1. Be2NaPt3 (P4/mmm): DFT-r2SCAN formation energy from the elements -0.60 eV per atom
2. Sc5SbTe4 (Immm): DFT-r2SCAN formation energy from the elements -1.25 eV per atom
3. bixbyite In2O3 (Ia-3): r2SCAN+rVV10 formation energy from the elements -1.91 eV per atom [experimental value: formation enthalpy = -221.3 kcal/mol (298 K)]
4. N3SnTi4 (P63/mmc): DFT-r2SCAN formation energy from the elements -1.55 eV per atom
5. Al2O9V4 (P-3c1): DFT-r2SCAN formation energy from the elements -2.85 eV per atom
6. Lu2Mo3O12 (Pbcn): DFT-r2SCAN formation energy from the elements -2.70 eV per atom
7. Al2OV3 (P4132): DFT-r2SCAN formation energy from the elements -0.90 eV per atom
8. TlPb2Se3 (P-3m1): r2SCAN+rVV10 formation energy from the elements -0.53 eV per atom
9. As2CaO8Sn (C2/m): DFT-r2SCAN formation energy from the elements -1.87 eV per atom
10. Ir2AuBe3 (P4/mmm): DFT-r2SCAN formation energy from the elements -0.52 eV per atom
11. LiTiVO4 (Imma): r2SCAN+U formation energy from the elements -2.84 eV per atom
12. Al2Cu3Sc (P-3m1): DFT-r2SCAN formation energy from the elements -0.32 eV per atom
13. K2O4Zn3 (C2/c): DFT-r2SCAN formation energy from the elements -1.59 eV per atom
14. CrGaO3 (C2/m): HSEsol formation energy from the elements -2.25 eV per atom
15. Cu2LiPS4 (I-42m): DFT-HSE06 formation energy from the elements -0.63 eV per atom
16. MgO4Ru (P2/c): DFT-r2SCAN formation energy from the elements -1.62 eV per atom
17. Ni7Ti6 (I4/mmm): DFT-r2SCAN formation energy from the elements -0.36 eV per atom
18. B2 IrSc: DFT-r2SCAN formation energy from the elements -1.12 eV per atom [experimental value: formation enthalpy = -180 kJ/mol, or -0.93 eV per atom (give or take 0.031, by direct synthesis calorimetry)]
19. 4H-I2Pb (P63mc): HSE06+D3 formation energy from the elements -0.67 eV per atom [experimental value: I2Pb (P-3m1): formation enthalpy = -175.48 kJ/mol (298 K)]
20. Pt2Rh5 (C2/m): DFT-r2SCAN formation energy from the elements -0.02 eV per atom
21. perovskite HfS3Sr (Pnma): DFT-r2SCAN formation energy from the elements -2.09 eV per atom
22. GaRhY (Pnma): DFT-r2SCAN formation energy from the elements -0.94 eV per atom
23. CsHgPrSe3 (Cmcm): HSEsol formation energy from the elements -1.44 eV per atom
24. Bi2NiO6 (P-31m): r2SCAN+U formation energy from the elements -0.93 eV per atom